Computed values

- WNi₆In (P4/mmm): SCAN computed band-gap energy 0.0 eV
- Mg2Zn2S3Te (Amm2), -3.6% uniaxial strain along [010]: r2SCAN meta-GGA atomic volume 23 Å3/atom
- In2Ga2P3Bi (R3m): PET-OMAD-S (machine-learned potential) atomic volume 25 Å3/atom
- CaSnF₆ (Fm3̄m): vdW-DF-cx atomic volume 19 Å3/atom
- TaAlW₂ (Fm3̄m): DFT (PBEsol) incompressibility 232 GPa
- Pd₂PtSn (P4/mmm): PBEsol+DMFT largest long-lived d-shell local moment in the paramagnetic state 0.018 μB, largest equal-time local magnetic moment of any d shell 0.705 μB, mass enhancement m*/m 1.036
- VTiSi2C4 (P3m1): HSE06 hybrid DFT lowest optical phonon frequency at Γ (imaginary shown as negative) 105.1 1/cm
- Rb₂KI₃ (P3̄m1): DFT (PBEsol) θ_D^el 115.8 K
- MnGa₂Se₄ (I4̄): DFT (PBEsol) computed band-gap energy 0.6 eV [experiment: band gap = 2.67 eV (defective chalcopyrite, single crystal, 0 K, temperature-dependent optical absorption)]
- SnZr3STe7 (P3m1), -2.4% biaxial strain in the (0001) plane: rVV10 (remark: without LO-TO splitting) ω_max(Γ) 265 1/cm
- CaVO2H (P4/mmm): BLYP (remark: not the ground state; doubtful) N(E) within ~0.2 eV of E_F 0.451 states/eV per atom
- ZnAs (Pbca), -1.6% uniaxial strain along [010]: DFT (PBEsol) computed band-gap energy 0.2 eV [experiment: unstrained ZnAs (Pbca): band gap = 0.9 eV (diffuse reflectance)]
- TiPt₃S₆Se₂ (P3m1): GFN1-xTB (tight binding) (remark: doubtful: it relaxed to a cell whose proportions differ from the given one's by over 8%) N(E) within ~0.4 eV of E_F 0.834 states/eV per atom
- CoSe (P63/mmc): DFT (PBEsol) (remark: doubtful) mean Fermi velocity ⟨v_F⟩ 3.476 10⁵ m/s
- RbIBr₂ (R3̄m): HSE06 hybrid DFT atomic volume 40 Å3/atom
- Cu2Ga2SeTe3 (C2), -2.4% biaxial strain in the (001) plane: r²SCAN+SOC computed E_g^dir 0.594 eV
- PdAl (R3̄m): DFT (PBEsol) incompressibility 171 GPa
- K₂MgCl₂I₂ (I4/mmm): DFT-LDA average electron effective mass 0.37 m_0
- MgSn3 (I4/mmm): AM05 orientationally averaged unscreened plasma frequency 8.866 eV, bare in-plane plasma frequency ω_p,ab 8.559 eV, bare c-axis plasma frequency ω_p,c 9.451 eV, product of resistivity and electron mean free path, averaged over directions 8.207 10⁻¹⁶ Ω m², product of resistivity and electron mean free path in the ab plane 8.909 10⁻¹⁶ Ω m², ρλ figure of merit for c-axis transport 7.091 10⁻¹⁶ Ω m²
- Al₄PAsSb₂ (Pmm2): DFT (PBEsol) computed E_g^dir 0.924 eV
- V₆Mo₃Al₂Zn (Immm): HSE06 hybrid DFT polycrystalline P-wave velocity 6.312 km/s, polycrystalline shear wave velocity 2.914 km/s, θ_D^el 406.4 K
- CaHfGeO₅ (C2/c), (001)-plane biaxial strain: +3%, cell clamped out of plane: DFT (PBEsol) (remark: without LO-TO splitting) ω_max(Γ) 823 1/cm
- SnCl₃ (R3̄): optB88-vdW E_f -1.0 eV per atom
- NaFeO₆Br (P312): DFT (PBEsol) atomic volume 12 Å3/atom